First-principles data

Formula  Space group  System  Method  Remark  Result  expt.
TiNi4Al5  No. 123  in the CoNi4Al5 lattice  rSCAN  -  DOS within ~0.2 eV of E_F 0.417 states/eV per atom  -
L10 CoPt  No. 123  ε = +2.4% along [110], all other strain components zero  BLYP  -  magnetization M 1.2 μB/atom  unstrained CoPt (P4/mmm): net moment = 1.2 μB/atom
TiIrZnAl  No. 216  -  PBEsol on HSE06 bands+SOC  -  300 K electron mobility averaged over x, y and z 31.83 cm2/V·s; μ_e along the stress axis at 300 K 31.83 cm2/V·s; mean transverse electron mobility (⊥ to the loading axis, 300 K) 31.83 cm2/V·s; one-third of the trace of the hole mobility tensor at 300 K 89.83 cm2/V·s; μ_p (∥ stress, 300 K) 89.83 cm2/V·s; 300 K mobility of holes averaged over directions perpendicular to the stress 89.83 cm2/V·s  -
EuAs2O4I  No. 123  -  r2SCAN  without LO-TO splitting  highest-frequency Γ mode without LO–TO splitting 481 cm⁻¹  -
TiMo3S6Te2  No. 156  -  r²SCAN+D3(BJ)  without LO-TO splitting  highest-frequency Γ mode without LO–TO splitting 445 cm⁻¹  -
Sr2NiCuSb2  No. 187  (0001) plane strained biaxially by +1.2%  TASK  -  computed band gap E_g 0.0 eV  -
Pb2SnS2Te  No. 164  +2.4% [0001] uniaxial strain  PET-OMAD-S (machine-learned potential)  -  mean atomic volume 28 Å³/atom  -
Al2GeS  No. 122  -  HSE06  -  formation energy from the elements -0.5 eV atom⁻¹  -